Simulation summary

## ordered BeSn0.5Si0.5P2 [I-4, #82], (001) in-plane biaxial strain of +1%
optB86b-vdW results
energy relative to the unstrained cell: 1.695 meV/atom
mean in-plane stress, positive in tension: 1.485 GPa

## K3Mg2F7 [I4/mmm, #139]
r²SCAN+D3(BJ)-ATM results
lowest optical phonon at the zone centre (negative if imaginary): 81.13 cm⁻¹
mean electronic relative permittivity: 1.993
long-wavelength refractive index (mean over directions): 1.412
birefringence (extraordinary less ordinary index): -0.002

## MgHg3SeTe3 [R3m], -1.6% biaxial strain in the (0001) plane
SOGGA results
remark: without LO-TO splitting
highest zone-center phonon frequency: 265 cm-1

## NbRhIr2 [P4/mmm, #123], at the lattice parameters of NbRhCo2
DFT (PBEsol) results
density of states within about 0.2 eV of the Fermi level: 0.338 states/eV per atom
mean Fermi velocity: 7.426 10⁵ m/s
Drude plasma energy (mean over directions): 6.654 eV
Drude plasma energy (in the basal plane): 6.767 eV
Drude plasma energy (along c): 6.420 eV
resistivity times mean free path, ρλ (mean over directions): 9.392 10⁻¹⁶ Ω m²

## RbKMgH4 [I4mm, #107], P = 5 GPa
DFT (PBEsol) results
remark: without LO-TO splitting
highest zone-center phonon frequency: 1372 cm-1

## Cu2CaGeS2Te2 [Fmm2, #42]
DFT (r2SCAN) results
remark: doubtful
hole mass (harmonic mean over directions): 0.516 m_e

## CsGeH3 [R3m, #160]
vdW-DF-cx results
mean electron effective mass: 0.88 m_e

## KGaGeS4 [I-4, #82]
vdW-DF2 results
formation energy: -0.86 eV/atom

## PdCu [P-6m2, #187]
PBEsol+SOC results
density of states within about 0.2 eV of the Fermi level: 0.493 states/eV per atom

## FrCs2K3Br6 [C2/m, #12]
DFT (PBEsol) results
formation energy: -1.85 eV/atom

## AsPS3 [Pc, #7]
HISS+SOC results
remark: doubtful: it includes the strain energy of another functional's geometry
energy of mixing from As2S3 and P2S3 in the P21/c structure: -3.055 meV/atom

## Ta2Ag [P4/nmm, #129]
hybrid DFT (HSE06) results
density of states within about 0.2 eV of the Fermi level: 0.464 states/eV per atom
shear modulus (Hill average): 66.36 GPa
Young's modulus (Hill average): 176.6 GPa
elastic constant C11: 244.3 GPa
elastic constant C12: 151.8 GPa
elastic constant C13: 137.0 GPa

## ScCdNi4 [F-43m, #216], +2% uniaxial strain parallel to [001]
hybrid DFT (HSE06) results
calculated band gap: 0.00 eV

## δ-Pd2Al3 [P-3m1]
DFT (PBEsol) results
lowest optical phonon at the zone centre (negative if imaginary): 146.1 cm⁻¹

## CuAlS2 [P3m1, #156]
hybrid DFT (HSE06) results
formation energy: -0.87 eV/atom

## TiZn2Sn [P4/mmm, #123]
hybrid DFT (HSE06) results
density of states within about 0.2 eV of the Fermi level: 0.247 states/eV per atom
mean Fermi velocity: 7.495 10⁵ m/s
shear modulus (Hill average): 62.39 GPa
Young's modulus (Hill average): 155.4 GPa
elastic constant C11: 194.3 GPa
elastic constant C12: 69.62 GPa

## BiInSe3 [R3m]
vdW-DF2 results
formation energy: -0.45 eV/atom

## AgTi4 [I4/mmm, #139], +1.5% shear, axes [100] and [001]
DFT (r2SCAN) results
remark: without LO-TO splitting
highest zone-center phonon frequency: 250 cm-1

## ordered Sc0.5In0.25Al0.25N [R3m, #160]
PET-OMat-S (machine-learned potential) results
volume: 11.1 Å³/atom

## V [Im-3m, #229]
DFT (LDA) results
volume: 12.5 Å³/atom
expt.: volume 13.83 Å³/atom (298 K, diffraction)

## SrZn2As2 [P-3m1, #164]
hybrid DFT (HSE06) results
calculated band gap: 1.17 eV

## SeO2 [P4_2/mbc, #135], +1.5% shear, axes [110] and [001]
r²SCAN+D3(BJ) results
calculated smallest direct gap: 4.314 eV

## BeAl2SiAs4 [I-42m, #121]
rMGGAC results
mean electron effective mass: 0.34 m_e

## SiC [P4_2/mnm, #136]
DFT (r2SCAN) results
volume: 10.8 Å³/atom
expt.: SiC (R3m): volume 10.35 Å³/atom (diffraction)